When monoclinic Rb$_{2}$H(OH) (space group #8) is calculated with r²SCAN+rVV10, the average volume per atom is 19 Å³ per atom.
When BaW2P2 (space group Amm2) is calculated with DFT-PBE, the average volume per atom is 25 Å³ per atom.
When β-palladium hydride is calculated with DFT-r2SCAN, the average volume per atom is 9 Å³ per atom. Experimentally, it has a volume of 8.52 Å³/atom (diffraction).
We ran DFT-r2SCAN on orthorhombic LiScSe$_{2}$ (space group #59) and found that its average volume per atom is 21 Å³ per atom.
When monoclinic K$_{2}$Sn$_{3}$S$_{6}$ (space group #12) is calculated with r²SCAN+rVV10, the average volume per atom is 26 Å³ per atom.
When Na7Pd3As (space group R3m) (no spin) is calculated with DFT-r2SCAN, the average volume per atom is 27 Å³ per atom.
When rhombohedral Li$_{3}$P$_{2}$ (space group #166) is calculated with DFT-PBEsol, the average volume per atom is 15 Å³ per atom.
We ran r²SCAN+rVV10 on RbNaCd2Sb2 (space group P-3m1) and found that its average volume per atom is 30 Å³ per atom.
We ran DFT-PBEsol on BaGe2F (space group P4/nmm) and found that its average volume per atom is 22 Å³ per atom.
When LiInSb (space group F-43m) is calculated with DFT-r2SCAN, the average volume per atom is 29 Å³ per atom.
When CsBrF6 (space group R-3) is calculated with r²SCAN+rVV10, the average volume per atom is 17 Å³ per atom. In experiments on it, the volume is 17.48 Å³/atom (diffraction).
When Hg2NbF6 (space group C2/m) (no spin) is calculated with vdW-DF3-opt2, the average volume per atom is 17 Å³ per atom.